Simulation summary

rhombohedral KAsF6 (R-3); r²SCAN; volume 15.6 A^3/atom; vs measured: volume 14.17 Å³/atom (291 K, diffraction)
Cu₄SBr₂ (P2₁); r2SCAN+D4; volume 19.0 A^3/atom
InSeBr (R3m); r2SCAN+rVV10, averaged at 300 K; avg. mh* 1.24 m_0
CaMg₃CdB (P3̄m1); r2SCAN, for the best-conducting or the mean polarisation; energy ħω_pl of the lowest plasma resonance (highest-conductivity or mean polarisation) 11.94 eV
CsTaB₂O₆ (R3̄m), temperature: 300; Boltzmann equation in PET-MAD, on a structure that the potential relaxed and DFT didn't; ratio of coherences' conductivity κC to total lattice thermal conductivity at room temperature (Boltzmann equation, machine-learned force field) 18 %; four-phonon scattering rate normalized to the total rate for heat-carrying phonons at room temperature (BTE with MLP force constants) 25 %; mean free path above which phonons carry half of the heat at room temperature (Boltzmann transport, machine-learned potential) 2.6 nm
Na₃VS₄ (I4̄3m), temperature: 600, doping: 21; scattering in proportion to the density of states in r2SCAN with spin-orbit coupling; n-type Seebeck coefficient S (n = 10²¹ cm⁻³, T = 600 K, τ⁻¹ ∝ DOS) -56 μV/K; thermopower at 600 K for hole doping of 10²¹ cm⁻³ in the DOS scattering model 67 μV/K
CsMgI3 (P63/mmc); r2SCAN+rVV10; frequency of the highest optical mode at q = 0 neglecting LO–TO splitting 276 cm⁻¹; absolute Raman efficiency of the dominant line in the 120–400 cm⁻¹ window 0.0 10⁻⁹ per cm and steradian; total Raman scattering efficiency in the 120–400 cm⁻¹ range (excluding LO modes) 0.0 10⁻⁹ per cm and steradian
NaSnSb (P6₃mc); r2SCAN+rVV10, averaged at 300 K; avg. mh* 0.38 m_0
KMg₄As₃ (P4/mmm); r²SCAN; optical dielectric constant 6.60
RaAg₂ (P6/mmm); r²SCAN; ρ 7.72 g/cm3; energy relative to competing phases -41 meV/atom; cohesive energy Ec 2.63 eV/atom; DOS at EF 0.33 per eV per atom
Li3SrAlTe4 (Pnma); r²SCAN; E_form -1.18 eV/atom
ScSCl (Pmmn); HSE06; calculated min. direct gap 3.11 eV
Hf₂S (P6₃/mmc); HSE06+D3; volume 18.3 A^3/atom
LaH₃ (P6₃cm); r²SCAN; total magnetic moment per atom 0.00 μB/atom
BaS₂ (C2/c); r2SCAN+rVV10 with independent particles and HSE06's gap, at 589 nm; optical birefringence at λ = 589 nm (provided ħω is below the direct bandgap) 0.418; real part of the refractive index at 589 nm (provided the direct gap exceeds the photon energy) 2.28
Ba₂CaUO₆ (P2₁/c), temperature: 300; Boltzmann equation in PET-OMat, on a structure that the potential relaxed and DFT didn't; average κL at room temperature (MLIP, BTE) 1.53 W/m·K; BTE-calculated κ_latt in the direction of easiest heat flow at room temperature (ML interatomic potential) 1.72 W/m·K; smallest principal value of the MLIP-based BTE lattice thermal conductivity tensor at room temperature 1.33 W/m·K; max-to-min anisotropy ratio of the phonon thermal conductivity at room temperature from BTE calculations with a machine-learned force field 1.29; direction-averaged LTC in the isotopically pure limit at room temperature (MLP-based phonon BTE) 1.53 W/m·K; phonon ⟨Γ/ω⟩ at room temperature (MLIP, BTE) 3.9 %
LiSbF₆ (R3̄); r²SCAN; volume 12.7 A^3/atom
cubic perovskite CsGeCl₃; r2SCAN+rVV10; total magnetic moment per atom 0.00 μB/atom
MgAlGe (Pnma), NM calculation; r²SCAN; E_form -0.08 eV/atom
RbCdSb (P6₃/mmc); r2SCAN+rVV10 with independent particles and HSE06's gap; ε∞ (IPA) 10.38; difference in optical absorption threshold between polarizations 1.55 eV; theoretical maximum solar cell efficiency for a film 500 nm thick 24.5 %; α(589 nm) 11.42 per μm
AlHTe2 (Pm); r2SCAN+D4; ρ 4.22 g/cm3; energy relative to competing phases 84 meV/atom
Zr3Nb4Zn (P4/mmm); r²SCAN; E_form -0.06 eV/atom
Li₂MgBi (Fm3̄m); r2SCAN+rVV10; ρ 4.98 g/cm3; energy relative to competing phases 155 meV/atom; cohesive energy Ec 2.25 eV/atom; DOS at EF 0.32 per eV per atom
SbAsP₂ (Cm); r2SCAN+rVV10; E_form 0.09 eV/atom
RhNb₃Se₆ (P6₃22); r²SCAN; spectral bandwidth of optical hyperbolicity 0.00 eV; C* value in CIELAB colour space 1; lightness L* 69; a* (+ red, − green) 0.00; yellowness (b*) 0.00; minimum plasma energy over polarizations 1.26 eV
NaTaWO6 (R3); HSE06; calculated min. direct gap 3.55 eV
TlFe3Te3 (P21/m); r²SCAN; volume 24.4 A^3/atom; vs measured: TlFe3Te3 (P63/m): volume 22.84 Å³/atom (diffraction)
Ba₂As (R3̄m); r2SCAN+rVV10; calculated bandgap 0.00 eV
Lu2O2(CO3) (Cmcm); r²SCAN; volume 11.5 A^3/atom
TlBiS₂ (R3̄m); HSE06; calculated min. direct gap 0.83 eV; vs measured: band gap 0.4 eV
CaPbO3 (Pnma); r2SCAN, of the electrons alone, at long wavelengths; index of refraction (n) 2.328; Δn 0.045
AgNbMoO6 (P1); PBE0; calculated bandgap 3.83 eV